First-principles data

ordered Hf0.5Ti0.5Si in No. 5 by SevenNet-0 (machine-learned potential) => Hill shear modulus 60.31 GPa, Young's modulus E in the Hill approximation 158.7 GPa, mixing energy relative to TiSi and HfSi in the Cmcm structure 21.87 meV atom⁻¹, VRH Poisson's ratio 0.316, longitudinal wave speed c_L in a polycrystal 5.552 km/s, S-wave velocity of the polycrystalline material 2.880 km/s
(11-20) ordered In0.75Ga0.25As surface in No. 156, 8.4 Å thick film by HISS+SOC => theoretical lowest direct bandgap 1.935 eV [expt.: bulk In0.75Ga0.25As (alloy, F-43m): band gap = 0.57 eV (13 K, photoluminescence)]
Ag3Cu2 in P4mm, (110) surface, 6.1 Å film by r2SCAN+D3(BJ)+SOC => electron work function 4.43 eV
intermetallic RhIn2 in No. 140 by v2-sregTM => theoretical E_g 0.00 eV
VHfTaC3 in I4mm, (110) surface, 8.8 Å film by DFT (PBEsol) => average DOS within approximately ±0.2 eV of the Fermi level 0.391 states/eV per atom
(1 1 0) intermetallic MgIrRhAl surface in No. 216, 8.5 Å thick film by DFT (LDA) (remark: doubtful) => average DOS within approximately ±0.2 eV of the Fermi level 0.611 states/eV per atom
ZrSe2Br2 in No. 2 by DFT (LDA) (remark: doubtful) => average electron effective mass 1.88 m_0
Ag4Al3GaSe8 (silver aluminum gallium selenide) in No. 1 by hybrid DFT (HSE06) => average electron effective mass 0.16 m_0
MgBiS2Br in C2/m, (100) surface, 18.9 Å film by rMS-RPBEl (remark: doubtful: it includes the strain energy of another functional's geometry) => surface energy 0.24 J m⁻²
(1 1 0) Ni3Te2Se4 surface in No. 12, 10.8 Å thick film by DFT (LDA) (remark: doubtful: it includes the strain energy of another functional's geometry) => surface energy 0.95 J m⁻²
Sr2GeAsSb in P-1 by DFT (PBEsol) (remark: doubtful: it relaxed to a cell whose proportions differ from the given one's by over 8%) => B_0 29 GPa
LuCu2Si2 in I4/mmm by hybrid DFT (HSE06) => theoretical E_g 0.00 eV [expt.: band gap = 0 eV (a metal, no gap)]
Y6C2NTe3 in C2/m by hybrid DFT (HSE06) => average DOS within approximately ±0.4 eV of the Fermi level 0.213 states/eV per atom
(11-20) intermetallic Co2Pt2Ni3 surface in No. 166, 5.2 Å thick film by r2SCAN+rVV10 => electron work function 4.74 eV
Ta3Nb2C5 in Immm, neutral C vacancy (site 1 of 3), 50-atom cell, from the pure elements by r2SCAN+rVV10 (remark: doubtful: it includes the strain energy of another functional's geometry) => E_f 0.68 eV
Ti3TaAl2C2 in P3m1, Nb substituting for Ti (site 2 of 3), 1 in 12 by DFT (r2SCAN) => average DOS within approximately ±0.4 eV of the Fermi level 0.339 states/eV per atom
WAlO4 (tungsten aluminum oxide) in No. 12, (1 1 0) slab, 14.5 Å thick film by MACE-MPA-0 (machine-learned potential) (remark: doubtful) => surface energy 1.09 J m⁻²
Mo4Cr9 in R-3m by HSEsol => theoretical E_g 0.00 eV
V5Mo7 in C2/m, (100) surface, 6.5 Å film by HSE12s => electron work function 4.77 eV
intermetallic Ti4TaRu3Al2 in No. 99 by DFT (PBEsol) => volume per atom 15.1 Å³ per atom
spinel CuCr2Se4 by DFT (PBEsol) => average DOS within approximately ±0.4 eV of the Fermi level 0.350 states/eV per atom, near-E_F spin polarization 67.26 %, maximum local spin moment 2.599 Bohr magnetons [expt.: ordered moment = 2.64 μB (for Cr, by polarised neutron diffraction, on a single crystal)]
Cs2ZnSnSe4 (cesium zinc tin selenide) in No. 121 by r2SCAN+D3(BJ)+SOC => average electron effective mass 0.57 m_0
Hf2ZrN (hafnium zirconium nitride) in No. 52 by DFT (PBEsol) => average DOS within approximately ±0.4 eV of the Fermi level 0.638 states/eV per atom, Hill shear modulus 90.12 GPa, Young's modulus E in the Hill approximation 224.2 GPa, VRH Poisson's ratio 0.244, longitudinal wave speed c_L in a polycrystal 4.893 km/s, S-wave velocity of the polycrystalline material 2.847 km/s
InGaAs2 in I-42d, (110) surface, 8.3 Å film by hybrid DFT (HSE06) => theoretical lowest direct bandgap 1.673 eV [expt.: Ga0.5In0.5As (alloy, F-43m): band gap = 0.72 eV (polycrystal, 300 K, direct, n = 5e16 to 2.5e18 cm-3, photoconductivity)]
(1 0 1) intermetallic ScZr2Ni2 surface in No. 127, 10.4 Å thick film by vdW-DF3-opt2 (remark: doubtful: it includes the strain energy of another functional's geometry) => surface energy 1.95 J m⁻²
Li2CaHfF8 in I-4, Pb substituting for Li (site 2 of 2), 1 in 4 by DFT (r2SCAN) (remark: doubtful: the cell isn't fully relaxed) => substitution energy 5.70 eV
(11-20) intermetallic Sc2AuGa3 surface in No. 156, 8.6 Å thick film by AM05 => average DOS within approximately ±0.2 eV of the Fermi level 0.668 states/eV per atom
Al3P2Sb in P3m1, As substituting for P (site 1 of 2), 1 in 18 by DFT (LDA) (remark: doubtful: it includes the strain energy of another functional's geometry) => substitution energy 0.19 eV
Nb3In in Pm-3n by PET-MAD-S 1.6 (machine-learned potential) => formation energy per atom -0.06 eV atom⁻¹
Na3Ca3InP4 (sodium calcium indium phosphide) in No. 186, strontium on the sodium site (SrNa), 1-in-12 replacement by hybrid DFT (HSE06) => theoretical energy separation between the highest filled and lowest empty states 0.000 eV
Zr4N (zirconium nitride) in No. 221, neutral nitrogen vacancy defect (VN), supercell of 40 atoms by vdW-DF-C09 => average DOS within approximately ±0.4 eV of the Fermi level 0.912 states/eV per atom
Rb2CaMgSb2 (rubidium calcium magnesium antimonide) in No. 115, neutral antimony vacancy defect (VSb), 24-atom supercell, referenced to the pure elements by PET-OMat-S+D3(BJ) (machine-learned potential) => E_f 3.04 eV